InGaAl2P4 (Amm2), -0.5% biaxial strain in the (001) plane
functional: DFT-r2SCAN
unit cell dimension a: 3.921 angstrom
cell parameter along the b axis: 7.857 angstrom
c-axis lattice parameter: 11.19 angstrom
calculated density: 3.493 g cm⁻³
average distance from each atom to its closest neighbor: 2.380 angstrom
distance from aluminum to the closest atom in its first coordination shell: 2.339 angstrom

Sn2PtS3Se3 (Cm, No. 8), +2% biaxial (001) strain at constant perpendicular cell length
functional: r²SCAN+rVV10
lowest zone-center optical phonon frequency (negative if imaginary): 54.94 cm-1

Ir5Ni (P4/mmm, No. 123)
functional: HSE12
mean atomic volume: 13.3 Å³/atom

Mg3Cu2In (P4/mmm, No. 123)
functional: DFT-r2SCAN
ρλ along the c-axis: 10.70 10⁻¹⁶ Ω m²

HgZn3SSe3 (Cm)
functional: Stillinger-Weber (force field)
remark: without LO-TO splitting
highest-frequency Γ mode without LO–TO splitting: 430 cm-1

β-Ti3Au
functional: DFT (LDA)
mean atomic volume: 15.5 Å³/atom
lab value: volume = 16.54 Å³/atom (diffraction)

LaPdAsF (P4/nmm, No. 129)
functional: DFT-PBEsol
enthalpy of formation: -2.02 eV/atom

Na6Ga2As3P (Cm, No. 8), constrained to the Na6Al2As3P lattice
functional: DFT-r2SCAN
theoretical lowest direct bandgap: 1.385 eV

Hf2VIn (P4/mmm)
functional: PBEsol+DMFT
theoretical band gap: 0.00 eV

CaAg2In (Fm-3m, No. 225), constrained to the YAg2In lattice
functional: TM
remark: doubtful
avg. Fermi velocity vF: 7.762 10⁵ m/s

Ta7Cr (Cmmm, No. 65)
functional: DFT-PBEsol
average DOS within approximately ±0.2 eV of the Fermi level: 1.248 states/eV per atom
Hill shear modulus: 60.30 GPa
polycrystalline Young's modulus (Hill): 165.2 GPa
ν_VRH: 0.370
speed of sound (longitudinal, polycrystalline): 4.242 km/s
transverse wave speed cT in a polycrystalline solid: 1.928 km/s

Ru2AlSi (Fm-3m, No. 225), +0.5% [110] uniaxial strain
functional: DFT-HSE06
mean atomic volume: 12.5 Å³/atom